DFT results

1. Cs3KAg2As2 (Pm, monoclinic), lattice parameters set to Cs3KAg2P2 values: GGA-PBEsol bulk modulus 25 GPa
2. Ta2Cr3C2N3 (P3m1, trigonal), -1.5% (0001) biaxial strain: PET-OMAD-S (machine-learned potential) volume 9.0 Å³/atom
3. Ga2Al2NSb3 (C2, monoclinic): r²SCAN theoretical smallest direct gap 0.336 eV
4. MnO (R-3m, rhombohedral), -3.6% (0001) biaxial strain, out-of-plane dimension fixed: rigid-ion Morse (force field) highest zone-centre vibration of the computed cell 664.2 cm⁻¹
5. ScNiAl2 (Cmcm, orthorhombic), +3.6% strain along the [100] axis, no transverse cell relaxation: PET-OMAD-S (machine-learned potential) energy relative to the unstrained cell 10.21 meV/atom, uniaxial stress, positive in tension 5.758 GPa
6. La2Pd2Au3 (C2/m, monoclinic), -1.5% (010) biaxial strain: r²SCAN theoretical band gap 0.00 eV
7. Pd8Ag3 (C2/m): SevenNet-0 (machine-learned potential) volume 16.1 Å³/atom
8. Cs2PbF2Br4 (C2/m, monoclinic): r²SCAN volume 34.3 Å³/atom
9. Co2PtPd8 (C2/m, monoclinic), lattice parameters set to Co2PtNi8 values: r²SCAN density of states within about 0.4 eV of the Fermi level 0.805 states/eV per atom, spin polarisation near the Fermi level -34.91 %, largest spin moment on one atom 2.029 μB
10. VTaCTe2 (P3m1, trigonal): RPA@r2SCAN formation energy -0.48 eV/atom
11. Mg2Cd2ZnS5 (P1, triclinic), P1 configuration, 55% heteroatomic pairs: HSE energy relative to the Cm order -1.082 meV/atom
12. MnCu3Zn4 (P4/mmm, tetragonal), -1.5% (100) biaxial strain: PBEsol+DMFT largest lasting moment of a d shell in the paramagnet 2.592 μB, largest instantaneous moment of a d shell 2.960 μB
13. C25H23NS (C2, monoclinic): rVV10 hole mass (harmonic mean over directions) 4.514 m_e
14. In6AlGaSb8 (Amm2): r²SCAN formation energy -0.24 eV/atom
15. C7H10O5 (P1), at 2 GPa: HSE06+D3(BJ) theoretical band gap 6.48 eV
16. Ru3Si2B2 (Cmmm, orthorhombic): HSE volume 10.7 Å³/atom
17. BiInTe3 (R3m, rhombohedral): r²SCAN volume 32.0 Å³/atom
18. LuIn3C3 (P63/mmc, hexagonal): r²SCAN (remark: without LO-TO splitting) highest zone-center phonon 619 cm-1
19. Mn3Si (Fm-3m, cubic): GGA-PBEsol (remark: doubtful) volume 10.8 Å³/atom [expt.: volume 11.67 Å³/atom (diffraction)]
20. R-phase NiTi (P-3, trigonal), +2% (0001) biaxial strain, out-of-plane dimension fixed: HSE theoretical band gap 0.00 eV [expt.: unstrained NiTi (austenite, Pm-3m): band gap 0 eV (metallic, no gap)]
21. Y3Hg4Al2 (C2/m, monoclinic): GGA-PBEsol formation energy -0.57 eV/atom
22. γ-Si3N4 (Fd-3m), -0.8% uniaxial strain along [110]: HSE (remark: doubtful: the differences between the cells may be largely numerical noise or rounding) electron effective mass 0.38 m_e [expt.: Si3N4 (amorphous): electron mass 0.5 m_e (film, approximate value)]
23. KUCuTe3 (Cmcm, orthorhombic): GGA-PBEsol longitudinal speed of sound in a polycrystal 2.346 km/s, transverse speed of sound in a polycrystal 1.210 km/s, elastic Debye temperature 129.1 K
24. HfTiCSi (R3m): SevenNet-l3i5 (machine-learned potential) (remark: without LO-TO splitting) highest zone-center phonon 569 cm-1